DFT results

Compound & Space group & System & expt. & Method & Remark & Result \\
\hline
ThRu3B2 & P6/mmm & neutral Ru-on-B antisite, 36-atom cell, from the pure elements & - & r²SCAN+D3(BJ)-ATM & doubtful: it includes the strain energy of another functional's geometry & defect formation energy 4.05 eV \\
TaW2MoS8 & P-6m2 & Te substituting for S (site 4 of 4), 1 in 24 & - & PBE+D3(BJ) & - & DOS near E_F (about ±0.4 eV) 0.186 states/eV per atom \\
B11 TiAg & P4/nmm & (110) surface, 6.1 Å film & - & PBEsol & - & surface energy γ 1.82 J/m2 \\
PtNiZn2 & - & thin (110)-oriented layer, about 9 Å thick ({101} on the underlying tetragonal axes) & - & LDA & - & DOS near E_F (about ±0.2 eV) 0.391 states/eV per atom \\
HfPtGe2 & Pmn21 & (100) surface, 3.8 Å film & - & r²SCAN & - & EA 4.12 eV \\
W2S3Se & Pm & - & - & PBE+D3(BJ) & - & lattice parameter a 5.517 angstrom; b-axis lattice constant 3.188 angstrom; unit-cell edge length c 6.403 angstrom; D_calc 8.351 g/cm^3; mean NN distance 2.428 angstrom; angle β between the conventional lattice vectors a and c 106.6 ° \\
trigonal Mo2S2SeTe & P3m1, No. 156 & Se_Mo^0 (next to 3 S and 3 Te), 24-atom cell, from the pure elements & - & SevenNet-l3i5 (machine-learned potential) & doubtful: it includes the strain energy of another functional's geometry & defect formation energy 4.08 eV \\
monoclinic Y6Sc4InGaN12 & C2/m, No. 12 & - & - & optB88-vdW & - & CBM effective mass 0.26 m_0 \\
Co2Al3 & C2/m & - & - & PBE & doubtful: it includes the strain energy of another functional's geometry & E_form -0.35 eV/atom \\
tetragonal AlIn2GaAs4 & P-42m, No. 111 & - & - & PET-OMAD-S+D3(BJ) (machine-learned potential) & - & volume per atom 24.6 Å³ per atom \\
hexagonal TaMoS4 & P-6m2, No. 187 & Re_Mo, under -1.2% of biaxial strain in the (0001) plane, 1 in 4 & - & r²SCAN+rVV10 & - & DOS near E_F (about ±0.4 eV) 0.397 states/eV per atom \\
orthorhombic NbW2Mo & Imm2, No. 44 & - & - & PBE & - & volume per atom 16.4 Å³ per atom \\
rhombohedral GdInN2 & R-3m, No. 166 & v_N^0, 28-atom cell, from the pure elements & - & SevenNet-l3i5 (machine-learned potential) & - & defect formation energy 1.88 eV \\
orthorhombic VW & Cmmm, No. 65 & (100)-oriented surface, 10.8 Å film & - & PET-OMAD-S (machine-learned potential) & - & surface energy γ 3.60 J/m2 \\
BiSb3SeTe5 & - & P_Te (site 1 of 5) in a sheet, 20% P & - & r²SCAN+D4 & doubtful & workfunction 5.18 eV \\
hexagonal NiTe & - & v_Ni^0, 32-atom cell, Ni-rich & - & PET-OMat-S (machine-learned potential) & - & defect formation energy 0.03 eV \\
SiC & Imm2 & neutral Si vacancy, under +2.25% of biaxial strain in the (110) plane, 32-atom cell, Si-rich & - & PET-OMat-S (machine-learned potential) & - & defect formation energy 7.63 eV \\
SnPtS4 & P2/m & - & - & PBE+D3(BJ) & - & CBM effective mass 0.47 m_0 \\
orthorhombic Mg14ZnAl & Amm2, No. 38 & v_Mg^0 (site 3 of 7), 32-atom cell, from the pure elements & - & MACE-MPA-0 (machine-learned potential) & - & defect formation energy 0.71 eV \\
LaIr2Si2 & I4/mmm & (100) surface, 6.2 Å film & - & PBEsol & doubtful: it includes the strain energy of another functional's geometry & surface energy γ 2.02 J/m2 \\
tetradymite-type Bi2Se2Te & - & - & volume = 29.43 Å³/atom (diffraction) & PBE+D3(BJ) & - & volume per atom 29.9 Å³ per atom \\
FeMoSi2 & P21 & (001) surface, 4.7 Å film & - & PBEsol & - & DOS near E_F (about ±0.2 eV) 0.890 states/eV per atom; spin polarization near the Fermi level -32.62 %; max. atomic spin moment m_s 1.740 μB \\
orthorhombic Cu2Al3 & Immm, No. 71 & (001)-oriented surface, 13.9 Å film & - & EAM (force field) & - & surface energy γ 1.35 J/m2 \\
tetragonal NaHF2 & I4/mcm, No. 140 & v_Na^0, 32-atom cell & - & RPBE & - & theoretical maximum bandgap in the neighbourhood of the Fermi energy 7.732 eV; theoretical E_gap (HOMO-LUMO) 0.000 eV \\